Calculated properties

At the LDA level, trigonal Ga2InP3 (P3m1, No. 156) (same cell size and shape as InGa2As3) shows a stiffness matrix element C33 of 116.2 GPa, a stiffness matrix element C44 of 37.18 GPa, a VRH Poisson's ratio of 0.158, a longitudinal wave velocity of the polycrystalline aggregate of 5.003 km/s, an isotropic aggregate VS of 3.190 km/s and a Debye temperature from elastic constants of 361.8 K. According to PBE, LiInO2 (R-3m) has a stiffness matrix element C33 of 137.6 GPa, a stiffness matrix element C44 of 26.64 GPa, a VRH Poisson's ratio of 0.313, a longitudinal wave velocity of the polycrystalline aggregate of 5.119 km/s, an isotropic aggregate VS of 2.670 km/s and a Debye temperature from elastic constants of 396.3 K. According to PBE, trigonal AlInN2 (P3m1, No. 156) (same cell size and shape as ScAlN2) has a stiffness matrix element C33 of 307.1 GPa, a stiffness matrix element C44 of 57.74 GPa, a VRH Poisson's ratio of 0.343, a longitudinal wave velocity of the polycrystalline aggregate of 7.048 km/s, an isotropic aggregate VS of 3.448 km/s and a Debye temperature from elastic constants of 495.9 K. According to PBE, rhombohedral Sn4S7Se (R3m, No. 160) has a stiffness matrix element C33 of 79.61 GPa, a stiffness matrix element C44 of 21.70 GPa, a VRH Poisson's ratio of 0.233, a longitudinal wave velocity of the polycrystalline aggregate of 3.992 km/s, an isotropic aggregate VS of 2.356 km/s and a Debye temperature from elastic constants of 266.0 K. At the PBE+D3(BJ) level, α-quartz silicon dioxide (P3121, No. 152) shows a stiffness matrix element C33 of 113.9 GPa, a stiffness matrix element C44 of 57.33 GPa, a VRH Poisson's ratio of 0.135, a longitudinal wave velocity of the polycrystalline aggregate of 6.107 km/s, an isotropic aggregate VS of 3.966 km/s and a Debye temperature from elastic constants of 560.9 K. In experiments on it, the C33 is 105.75 GPa (α-quartz, single crystal, 293 K, ultrasonic), the C44 is 58 GPa (α-quartz, single crystal, approximately constant field), the Poisson's ratio is 0.08 (α-quartz, isotropic average), the longitudinal speed of sound is 5900 m/s, or 5.9 km/s (quartz), the transverse speed of sound is 4.09 km/s (295 K, Voigt-Reuss-Hill average of measured elastic constants) and the Debye temperature is 572 K (α, calorimetric, from low-temperature specific heat). At the PBE level, rhombohedral KCsBr2 (R-3m, No. 166) (at 2 GPa) shows a stiffness matrix element C33 of 26.32 GPa, a stiffness matrix element C44 of 15.37 GPa, a VRH Poisson's ratio of 0.338, a longitudinal wave velocity of the polycrystalline aggregate of 2.959 km/s, an isotropic aggregate VS of 1.465 km/s and a Debye temperature from elastic constants of 144.0 K. According to PBEsol, trigonal Sr2BaO3 (P-3m1, No. 164) has a stiffness matrix element C33 of 153.9 GPa, a stiffness matrix element C44 of 53.98 GPa, a VRH Poisson's ratio of 0.258, a longitudinal wave velocity of the polycrystalline aggregate of 5.293 km/s, an isotropic aggregate VS of 3.023 km/s and a Debye temperature from elastic constants of 380.8 K. At the PBE+D3(BJ) level, HfS2 (P63mc) shows a stiffness matrix element C33 of 41.01 GPa, a stiffness matrix element C44 of 7.78 GPa and a VRH Poisson's ratio of 0.245.